tetragonal ordered PtS0.5Se0.5 (space group #115) by HSE06 hybrid DFT => calculated direct band gap 1.424 eV
trigonal La3YS6 (space group #156) by r2SCAN50 => calculated direct band gap 5.609 eV
delafossite cuprous aluminate (space group #166) by HSE06 hybrid DFT => calculated direct band gap 4.007 eV
orthorhombic iron diboride (space group #62), at 20 GPa by HSE06 hybrid DFT => calculated direct band gap 1.484 eV
rhombohedral ordered ZnS0.25Te0.75 (space group #160) by optPBE-vdW => calculated direct band gap 0.384 eV
rhombohedral MgCd3S2Se2 (space group #160) by HSE06 hybrid DFT => calculated direct band gap 1.897 eV
rhombohedral gallium(II) sulfide (space group #166) by revPBE0 => calculated direct band gap 3.374 eV; vs expt.: GaS (3-layer polytype, R-3m): band gap 2.55 eV (film, room-temperature photoluminescence)
2H-YCuO2 (space group #194), +1% biaxial strain in the (0001) plane, other dimensions held by AM05 => calculated direct band gap 2.662 eV
orthorhombic ordered Hf0.5Zr0.5O2 (space group #31) by HSE06 hybrid DFT => calculated direct band gap 4.622 eV
hexagonal Mg5HgO6 (space group #187) by DFT (PBEsol) (remark: doubtful: the gap is so narrow that the bands may be crossed or inverted) => calculated direct band gap 0.075 eV
tetragonal copper zinc tin sulfide (space group #121), +0.75% uniaxial strain along [100] by AM05 (remark: doubtful: the gap is so narrow that the bands may be crossed or inverted) => calculated direct band gap 0.070 eV
rhombohedral LiSiNO (space group #160) by DFT (PBEsol) => calculated direct band gap 4.570 eV